DFT results

HSE06@PBE run on ordered Ga0.625Al0.375Se (P3m1, trigonal) finished: calculated band gap = 1.60 eV
PBE+D3(BJ) run on strontium nitride fluoride (R-3m, rhombohedral) finished: volume = 18.9 Å³ per atom
LDA run on ordered In0.5Al0.5N (Cm, monoclinic), -1.5% [100] uniaxial strain finished: electron effective mass = 0.19 electron masses
PBE0 run on wurtzite cadmium sulfide (P63mc, hexagonal), -1.6% [11-20] uniaxial strain finished: calculated band gap = 2.68 eV; vs experiment: unstrained CdS (P63mc): band gap = 2.42 eV (bulk)
PBEsol run on AsFeOsSb3 (Pm, monoclinic), -3% [010] uniaxial strain (remark: doubtful) finished: density of states within about 0.2 eV of the Fermi level = 0.206 states/eV per atom
PBEsol run on Mo5N6W (C2/m, monoclinic) finished: lowest optical phonon at the zone centre (negative if imaginary) = 119.6 cm⁻¹
PBEsol run on Pb2HfSnO6 (I4mm) finished: formation energy = -2.08 eV per atom
LDA run on AsNbPTa (Cm, monoclinic), (010) plane strained biaxially by -2.25%, remaining dimensions unchanged finished: calculated band gap = 0.00 eV
PBEsol run on ordered In0.4Ga0.6As (R3m, rhombohedral), +1% biaxial strain parallel to (0001) finished: lattice constant a = 4.166 Å, lattice constant c = 50.41 Å, density = 5.348 g/cm³, mean distance to the nearest neighbour = 2.493 Å, shortest distance from In to its first shell of neighbours = 2.591 Å, longest distance from In to its first shell of neighbours = 2.634 Å
r2SCAN run on Sr2FeO3F (P4/nmm), -0.5% biaxial strain in the (001) plane finished: largest spin moment on one atom = 3.945 μB
PBEsol run on CGe4Pb4Sn (R3m, rhombohedral) finished: calculated band gap = 0.00 eV
r²SCAN+SOC run on sodium selenide (P63/mmc, hexagonal), P = 0.5 GPa finished: calculated band gap = 1.88 eV
PBEsol run on O7Pt2Sr3 (C2/m, monoclinic) (remark: doubtful) finished: lattice constant a = 5.449 Å, lattice constant b = 5.733 Å
r2SCAN run on Hf3O8W (C2/m, monoclinic), at the lattice parameters of WTi3O8 finished: density of states within about 0.4 eV of the Fermi level = 0.413 states/eV per atom
PET-OMAD-S (machine-learned potential) run on CGeSi2 (Pmm2, orthorhombic) finished: formation energy = 0.33 eV per atom
PBE run on Fe12Re12W5 (I-43m, cubic) finished: largest spin moment on one atom = 1.860 μB
PBEsol run on CoFeO2 (P4/mmm, tetragonal), +0.75% biaxial strain parallel to (001) (remark: not the ground state) finished: strain normal to the (001) plane = -0.755 %
PET-OMat-S (machine-learned potential) run on AlGa2Sb3 (P3m1, trigonal) finished: shear modulus (Hill average) = 29.02 GPa, Young's modulus (Hill average) = 72.17 GPa, elastic constant C11 = 90.43 GPa, elastic constant C12 = 27.77 GPa, elastic constant C13 = 22.31 GPa, elastic constant C33 = 96.19 GPa
r²SCAN+rVV10 run on Cd4HgS5 (Imm2), +3% biaxial strain in the (001) plane finished: volume = 25.4 Å³ per atom
PET-OMAD-S (machine-learned potential) run on ordered Mg0.6Zn0.4O (C2/m, monoclinic), -1.6% biaxial strain parallel to (001) finished: volume = 9.3 Å³ per atom
TPSS run on O10SbTa3 (Pm, monoclinic) finished: calculated band gap = 1.69 eV
HSE06@PBE run on Ga4SSeTe2, 2D slab, -1% uniaxial strain along the shortest lattice vector finished: calculated smallest direct gap = 2.213 eV
optB88-vdW run on SSeZr, 2D slab, isotropic in-plane strain of +2% (remark: doubtful) finished: ionization energy = 6.18 eV
PET-OMat-S (machine-learned potential) run on AgAs2AuCd2 (R3m, rhombohedral) (remark: without LO-TO splitting) finished: highest zone-center phonon = 139 cm⁻¹
RPBE run on HfS2Se2Sn, 2D slab (remark: doubtful) finished: work function = 5.95 eV
PET-OMat-S (machine-learned potential) run on tin diselenide (Fd-3m, cubic) finished: volume = 27.8 Å³ per atom; vs experiment: SnSe2 (P-3m1): volume = 25.74 Å³/atom (diffraction)
PBE run on AlBi2FeO6 (R3, rhombohedral), +3.38% shear, axes [0001] and [11-20] finished: largest spin moment on one atom = 4.146 μB
LAK run on rutile tin dioxide (P42/mnm, tetragonal) finished: hole mass (harmonic mean over directions) = 1.504 m_e
r2SCAN run on C2Ca3Hf3Pb2 (P-4m2, tetragonal) finished: formation energy = -0.36 eV per atom
PBEsol run on rock-salt tin monophosphide (Fm-3m, cubic) finished: formation energy = -0.08 eV per atom
PET-OMat-S (machine-learned potential) run on AsGa2N (R3m, rhombohedral) finished: volume = 17.3 Å³ per atom
PBE run on scandium nitride (P63mc, hexagonal), at the lattice parameters of GaN (remark: without LO-TO splitting) finished: highest zone-center phonon = 713 cm⁻¹; vs experiment: ScN (Fm-3m): highest zone-centre phonon = 340.7 cm⁻¹ (film, spectroscopic ellipsometry)